Calculated properties

compound & symmetry & system & functional & valence band maximum below the vacuum level [eV] & experimental value \\
\hline
Sr4SeS3 & C2/m & (31-1) surface & DFT-r2SCAN & 4.74 & - \\
yttrium disulfide (YS$_2$) & P2$_1$/c & (112) surface & DFT-r2SCAN & 4.91 & - \\
ramsdellite-type titanium dioxide(001) surface & - & - & DFT-r2SCAN & 7.90 & TiO2 (P42/mnm): ionisation energy 7.36 eV (single crystal, (001) face, photoelectron spectroscopy) \\
(0001) RbK2Ag3Sb2 surface & R-3m & - & r²SCAN+rVV10 & 2.98 & - \\
antimony phosphate (SbPO$_4$) & P2$_1$/m & (001) surface & r²SCAN+rVV10 & 6.59 & - \\
LiMnO$_4$·3H$_2$O(10-10) surface & P6$_3$mc & without spin polarization & DFT-r2SCAN & 8.06 & - \\
LaBi2O4Cl & P4/mmm & (001) surface & DFT-r2SCAN & 7.00 & - \\
orthorhombic lanthanum scandate(100) surface & Pnma & - & DFT-r2SCAN & 5.81 & - \\
inverse spinel nickel ferrite(110) surface & Imma & - & r²SCAN+U & 5.60 & - \\
AgIn$_3$As$_2$S$_2$(001) surface & P-4m2 & - & r²SCAN+rVV10 & 5.92 & - \\
BaYCuTe$_3$(130) surface & Cmcm & - & r²SCAN+rVV10 & 4.25 & - \\
SnI2Br2 & C2/c & (100) surface & r²SCAN+rVV10 & 6.81 & - \\
iron antimonate (FeSbO$_4$) & Cmmm & (010) surface & DFT-r2SCAN & 7.53 & - \\
CdAlSbTe(11-20) surface & R3m & - & r²SCAN+rVV10 & 5.31 & - \\
Ra$_2$GaSbS$_5$(011) surface & Pnma & - & r²SCAN+rVV10 & 4.81 & - \\
BaGe2 & Pnma & (001) surface & DFT-r2SCAN & 3.18 & - \\